| formula | space group | case | theory | V/N [Å^3/atom] | lab value |
|---|---|---|---|---|---|
| monoclinic C6H5ClN2O2 | Pc | at 2 GPa | rVV10 | 9.5 | C6H5ClN2O2 (Pc) at ambient pressure: volume = 11.31 Å³/atom (293 K, diffraction) |
| MnNi5Cu6 | Immm | - | MACE-MPA-0 (machine-learned potential) | 11.7 | - |
| Hf2Ti2NbN5 | R-3m | +2.4% biaxial strain in the (0001) plane | PBEsol | 10.7 | - |
| CuV2O6 | P-1 | - | PBEsol | 12.7 | - |
| cubic Ba2UMnS6 | Fm-3m | - | r2SCAN | 25.0 | - |
| orthorhombic Nb2CoIr | Pmn2_1 | -4.5% biaxial strain in the (010) plane | r2SCAN | 15.5 | - |
| orthorhombic SrZnF4 | Cmcm | - | PET-OMat-S (machine-learned potential) | 15.1 | SrZnF4 (I41/a): volume = 14.42 Å³/atom (diffraction) |
| MoPt | Pmma | +0.5% uniaxial strain along [100] | r2SCAN | 15.2 | - |
| gamma-Ca2SiO4 | Pnma | - | rigid-ion Morse (force field) | 13.9 | volume = 13.72 Å³/atom (diffraction) |
| tetragonal Ta4Nb4Mo | I4/mmm | - | r2SCAN | 17.7 | - |
| TiFeO3 | R3c | - | r2SCAN | 10.3 | TiFeO3 (R-3): volume = 10.53 Å³/atom (diffraction) |
| CsNa2Bi | R-3m | - | HSEsol | 38.7 | - |
| Ca2SiS4 | P21/m | - | MS-B86bl | 23.4 | - |
| tetragonal Y2TaNbPb2 | P-4m2 | - | rev-vdW-DF2 | 24.1 | - |
| orthorhombic CoAgInBi | Pmn2_1 | -2.25% uniaxial strain along [100] | LDA | 19.4 | - |
| Li3VO4 | I-42m | - | r2SCAN | 10.5 | Li3VO4 (Pmn21): volume = 10.65 Å³/atom (diffraction) |
| trigonal Pd2AuTe6 | P-31m | +2.4% biaxial strain in the (0001) plane | r2SCAN | 25.9 | - |
| orthorhombic Ta6CrOsRu4 | Immm | - | PET-OMAD-S (machine-learned potential) | 15.3 | - |
| orthorhombic CrRu2MgZn | Pmmn | +2.25% biaxial strain in the (100) plane | HSEsol | 14.0 | - |
| tetragonal SrCaTi2O6 | I-42m | - | PBEsol | 11.4 | - |
| orthorhombic C13H6F4O4Te | P2_12_12_1 | - | r²SCAN+D3(BJ) | 11.4 | - |
| tetragonal MoIrRh3Ni3 | P-4m2 | - | r2SCAN | 12.8 | - |
| tetragonal Mg2CdZnTe4 | I-42m | - | PBEsol+D3 | 31.2 | - |
| tetragonal TiPt7 | I4/mmm | -0.5% biaxial strain in the (001) plane | r2SCAN | 15.2 | - |